First-principles data

formula; space group; case; functional; remark; result; measured
boron nitride; -; 2D sheet; PBE+D4; -; electron affinity χ 1.3 eV; -
cubic BaSnO3; Pm-3m; +1.2% biaxial strain in the (110) plane; DFT-PBEsol; -; calculated E_gap 0.5 eV; unstrained BaSnO3 (cubic perovskite, Pm-3m): band gap = 2.95 eV (single crystal, optical transmission)
Pb2TiSnO6; P4/mmm, tetragonal; -; DFT-PBEsol; -; enthalpy of formation -1.9 eV per atom; -
PtPdGeSi; Pmc21, orthorhombic; uniaxial strain ∥ [001]: -0.8%; DFT (r2SCAN); -; "a-axis length 3.604 Å; b lattice parameter 6.150 Å; c-axis lattice parameter 5.623 Å; volumetric mass density 10.72 g/cm3; average nearest-neighbor distance 2.457 Å; minimum distance from Pt to its nearest neighbors 2.481 Å"; -
Ge5SiN8; I-4, tetragonal; +2.4% (001) biaxial strain; DFT-PBEsol; -; lattice strain perpendicular to the (001) planes -2.623 %; -
ZnFeSe2; P-4m2, tetragonal; -; rev-vdW-DF2; -; atomic volume 21 Å³/atom; -
Sr4AuInN2; Amm2, orthorhombic; +3.6% [100] uniaxial strain, lateral dimensions fixed; SevenNet-l3i5 (machine-learned potential); -; "E(ε) − E(0) 6.853 meV atom⁻¹; uniaxial stress (+ tensile, − compressive) 2.282 GPa"; -
Ti2NbMoS8; C2/m; -; DFT-PBEsol; -; enthalpy of formation -1.1 eV per atom; -
InMnO3; P63/mmc, hexagonal; -0.8% (0001) biaxial strain; PBE+U; not the ground state; calculated E_gap 0.0 eV; -
WMoTe4; P-6m2, hexagonal; -1.6% (0001) biaxial strain; DFT-PBE; -; calculated min. direct gap 1.031 eV; -
cubic perovskite AgMgF3; Pm-3m, cubic; -; DFT (r2SCAN); -; "G_Hill 45.58 GPa; Young's modulus E in the Hill approximation 118.0 GPa; stiffness matrix element C11 174.1 GPa; stiffness matrix element C12 56.36 GPa; stiffness matrix element C44 38.37 GPa"; -
Ti2Mo2C3Si; P63/mmc; -0.8% biaxial strain in the (0001) plane; SevenNet-0 (machine-learned potential); -; atomic volume 12 Å³/atom; -
Au2In; I4/mmm, tetragonal; -; DFT (r2SCAN); without LO-TO splitting; highest Γ-point phonon frequency 149 cm-1; -
α-quartz SiO2; P3221; +1% biaxial strain in the (0001) plane; DFT-PBEsol; -; lattice strain perpendicular to the (0001) planes -0.118 %; -
Zn7S4Se3; R3m, rhombohedral; -; DFT-PBEsol; -; directional harmonic mean hole mass ⟨1/mh*⟩⁻¹ 0.349 m_e; -
HAlS2; Pnma; -; MS2; -; calculated E_gap 3.5 eV; -
RbNaH2; P4/mmm, tetragonal; -; WC; doubtful: it includes the strain energy of another functional's geometry; enthalpy of formation -0.1 eV per atom; -
tetragonal zirconium dioxide; -; -1% (001) biaxial strain; DFT-PBE; -; lattice strain perpendicular to the (001) planes 0.453 %; -
Al2B2N3Sb; Pmm2; -; AM05; -; density of electronic states g(E) within roughly 0.2 eV on either side of the Fermi level 0.125 states/eV per atom; -
Li2Cd2NAs; R3m; on the lattice of Li2Cd2NP; DFT-PBE; -; density of electronic states g(E) within roughly 0.2 eV on either side of the Fermi level 0.090 states/eV per atom; -
CdIn2SnO6; P-6m2; -; DFT (r2SCAN); -; "a-axis length 3.570 Å; c-axis lattice parameter 12.55 Å; volumetric mass density 6.673 g/cm3; average nearest-neighbor distance 2.075 Å"; -
PbBi2ZrO6; R32, rhombohedral; under 6 GPa pressure; DFT-PBE; -; calculated min. direct gap 0.915 eV; -
RuPtCu2Al8; C222; -; DFT-PBEsol; -; density of electronic states g(E) within roughly 0.4 eV on either side of the Fermi level 0.443 states/eV per atom; -
TlO4Cl; F-43m, cubic; -; PET-OMAD-S (machine-learned potential); -; atomic volume 18 Å³/atom; volume = 18.36 Å³/atom (diffraction)